DFT results

Crystal; Symmetry; System; Theory; Remark; Result; measured
Nd₂Ge₂O₇; Fd-3m; -; r2SCAN+rVV10; 4f moments left out; net magnetic moment 0.00 μB/atom; -
Ni₂AlSi(021) surface; P2₁; nonmagnetic calculation; r2SCAN; -; surface energy 1.59 J/m2; -
CaIrO₄; P2₁; -; r2SCAN; -; "density 6.71 g/cm³; energy above competing phases 55 meV/atom; cohesive energy 5.02 eV/atom; states at Fermi level 0.14 per eV per atom"; -
LiSr₂Mg₂ScN₄; P2₁/m; -; r2SCAN; -; calculated band gap 2.48 eV; -
LaVO₄; I4₁/a; Hᵢ; derived from HSE06, and from the study of a defect (r2SCAN, against HSE06's band edges); -; formation energy of H⁺ at hydrogen's donor level 1.38 eV; -
GdMg11FeSi11O36; P1; -; r2SCAN; -; "density 3.50 g/cm³; energy above competing phases 177 meV/atom; cohesive energy 5.89 eV/atom"; -
PrAlO3; I4/mcm; -; r2SCAN; -; volume 10.7 Å³/atom; PrAlO3 (R-3c): volume 10.78 Å³/atom (diffraction)
PbMgO₃; R3c; element: O; r2SCAN; -; energy of a vacancy of O in a face 0.12 eV; -